Computed values

crystal & symmetry & functional & V/N [Å³ per atom] & measured \\
\hline
α-calcium metal & - & LDA & 37.7 & volume = 43.93 Å³/atom (298 K, diffraction) \\
Ba$_2$O$_6$SnTi & Fm$\bar{3}$m, #225 & PBE & 13.8 & - \\